First-principles data

1. triclinic Si2GeC (#1): MS2 density of states within about 0.4 eV of the Fermi level 0.057 states/eV per atom
2. A15 Nb3Sn (Pm-3n), In substituting for Sn, 1 in 8: DFT-PBEsol density of states within about 0.4 eV of the Fermi level 1.182 states/eV per atom
3. antiperovskite La3InC, neutral V(In), calculated in a cell of 40 atoms: DFT-PBEsol density of states within about 0.4 eV of the Fermi level 0.792 states/eV per atom
4. Si4Ge3C (P-42m), under -3% of biaxial strain in the (001) plane: DFT-r2SCAN density of states within about 0.4 eV of the Fermi level 0.070 states/eV per atom
5. orthorhombic V2HfMoO8 (#65), Ti(V), substituted fraction x = 1/4: DFT-r2SCAN density of states within about 0.4 eV of the Fermi level 0.309 states/eV per atom, spin polarisation near the Fermi level 99.48 %, net spin moment of the cell 7 μB, largest spin moment on one atom 1.535 μB
6. rhombohedral Ti4CN3 (#166), neutral V(N) (site 1 of 2), calculated in a cell of 32 atoms: optB88-vdW density of states within about 0.4 eV of the Fermi level 0.364 states/eV per atom
7. hexagonal VW2N3 (#187): DFT-PBEsol density of states within about 0.4 eV of the Fermi level 0.469 states/eV per atom
8. cubic Cs3Ba (#225): DFT-PBEsol density of states within about 0.4 eV of the Fermi level 1.553 states/eV per atom, shear modulus (Hill average) 1.43 GPa, Young's modulus (Hill average) 3.72 GPa, Poisson's ratio (Hill average) 0.305
9. rhombohedral GeSi7 (#146), Al(Ge), substituted fraction x = 1/4: GFN1-xTB (tight binding) density of states within about 0.4 eV of the Fermi level 0.291 states/eV per atom
10. trigonal SrMn2As2 (#164): DFT-PBEsol (remark: not the ground state) density of states within about 0.4 eV of the Fermi level 0.814 states/eV per atom, spin polarisation near the Fermi level -7.94 %, largest spin moment on one atom 2.368 μB [measured: SrMn2As2 (trigonal CaAl2Si2-type, P-3m1): ordered moment 3.6 μB (for Mn, neutron diffraction)]
11. orthorhombic Ga2Al3 (#71): MS2 density of states within about 0.4 eV of the Fermi level 0.393 states/eV per atom
12. trigonal SnGeSi (#156), As(Ge) (next to 1 Ge and 3 Sn), substituted fraction x = 1/8: PBE+D3(BJ) (remark: doubtful) density of states within about 0.4 eV of the Fermi level 0.147 states/eV per atom